[r2SCAN+rVV10] C14H18Cu2N2O14 (P-1): elastic constant C24 = 11.1 GPa, elastic constant C25 = 9.5 GPa, elastic constant C26 = 13.6 GPa, elastic constant C34 = 9.9 GPa, elastic constant C35 = 8.6 GPa, elastic constant C36 = 6.8 GPa
[r2SCAN+rVV10] Y6GeTe3S2 (C2/m): elastic constant C11 = 135 GPa, elastic constant C12 = 36.7 GPa, elastic constant C13 = 53.8 GPa, elastic constant C22 = 135 GPa, elastic constant C23 = 53.5 GPa, elastic constant C33 = 125 GPa
[r2SCAN] NiP4 (P21/c): elastic constant C11 = 201 GPa, elastic constant C12 = 59.7 GPa, elastic constant C13 = 62.0 GPa, elastic constant C22 = 181 GPa, elastic constant C23 = 66.7 GPa, elastic constant C33 = 151 GPa
[r2SCAN] Ta12MoO33 (C2): elastic constant C44 = 55.4 GPa, elastic constant C55 = 97.8 GPa, elastic constant C66 = 52.2 GPa, elastic constant C15 = -53.9 GPa, elastic constant C25 = -3.6 GPa, elastic constant C35 = 59.9 GPa
[r2SCAN] Zr2Ni3Si5 (Ibam): elastic constant C44 = 86.4 GPa, elastic constant C55 = 49.4 GPa, elastic constant C66 = 83.8 GPa
[r2SCAN+U] C2/c FeSiO3 clinopyroxene: elastic constant C46 = 2.5 GPa
[r2SCAN+rVV10] C24H32CuN4O6 (P-1): elastic constant C11 = 25.1 GPa, elastic constant C12 = 11.7 GPa, elastic constant C13 = 9.6 GPa, elastic constant C22 = 46.6 GPa, elastic constant C23 = 13.1 GPa, elastic constant C33 = 19.8 GPa
[r2SCAN] alpha-Ca: elastic constant C11 = 22.5 GPa, elastic constant C12 = 15.3 GPa, elastic constant C44 = 16.3 GPa; vs lab value: C11 28 GPa, C12 18.22 GPa (inelastic neutron scattering), C44 14 GPa (single crystal)